compound; space group; measured; functional; result
MgZn12; I4/mmm; -; r²SCAN; net spin moment 0.00 μB per atom
Zn2HfZrN4; P-3m1; -; the learned potential PET-MAD, at its own relaxed structure and not DFT's; "MLIP-relaxed volume 12.25 Å3/atom; formation energy from a machine learning potential at its own optimized geometries -1.074 eV/atom; MLIP energy above competing phases (MLIP-relaxed structures) 92 meV per atom"
ZrCuSiAs-type LaMnAsO; P4/nmm; band gap 1.07 eV (tetragonal, ceramic, DC resistivity); r²SCAN; calculated band gap Eg 1.02 eV
rock-salt magnesium sulphide; Fm-3m; volume 17.61 Å³/atom (diffraction); r²SCAN; V/N 17.7 Å3/atom